cubic strontium titanium oxide (space group Pm-3m), [001], [110] shear strain component = +4.5% / PBEsol / calculated energy gap: 1.7 eV; vs measured: unstrained SrTiO3 (perovskite, Pm-3m): band gap 3.25 eV (ellipsometry)
Li2InBiCl6 (space group R-3) / LDA / calculated energy gap: 2.9 eV
Mo2Cr3C2 (space group C2/m), uniaxial strain ε = -1.2% along [100] / HSE06 / calculated energy gap: 0.0 eV
InBPAs (space group R3m), on the lattice of GaBPAs / HSE06 / calculated energy gap: 0.0 eV
aluminium nitride (AlN) (space group R3m) / HSE06 / calculated energy gap: 5.1 eV; vs measured: AlN (wurtzite, P63mc): band gap 6.02 eV (298 K)
TiSiC2 (space group P6_3mc), uniaxial strain ε = +1.5% along [11-20] / HSE03 / calculated energy gap: 1.7 eV
Co2AgCu (space group P4mm) / r2SCAN / calculated energy gap: 0.0 eV
KNaSr2Cl6 (space group R3), -0.8% (10-10) biaxial strain / LC-ωPBE / calculated energy gap: 12.0 eV
GaB2As3 (space group P6_3mc), -0.5% (0001) biaxial strain / HSE06 / calculated energy gap: 0.5 eV
ordered In0.5Al0.5As (space group P3m1), -3% (11-20) biaxial strain / HSE06 / calculated energy gap: 1.5 eV
CaBeZn2S4 (space group I-42m) / optB86b-vdW / calculated energy gap: 2.3 eV
AlGaS2Te (space group Pmm2) / SCAN0 / calculated energy gap: 4.1 eV